{"formula": "PbO (plumbous oxide)", "sg": "P4/nmm", "xc": "r2SCAN+D3", "ΔEf [eV atom⁻¹]": -1.3, "measured": "formation enthalpy -1.13 eV/atom (α, tetragonal)"}
{"formula": "CsTmZnTe3", "sg": "Cmcm", "case": "lattice parameters and atomic positions from r2SCAN+rVV10", "xc": "G0W0@r2SCAN", "remark": "4f levels left out", "theoretical lowest direct bandgap [eV]": 2.74}
{"formula": "C15 cerium dialuminide", "xc": "PET-OMat, Reuss's bound at 300 K, on a structure that the potential relaxed and DFT didn't", "bulk modulus [GPa]": 67, "measured": "bulk modulus 62 GPa (C15 Laves, powder, 298 K, Murnaghan fit below 15 GPa, helium medium, high-pressure XRD)"}
{"formula": "ZrGeTe4", "sg": "Cmc21", "xc": "GGA-PBEsol", "cell volume per atom [Å³ per atom]": 29, "measured": "volume 29.04 Å³/atom (150 K, diffraction)"}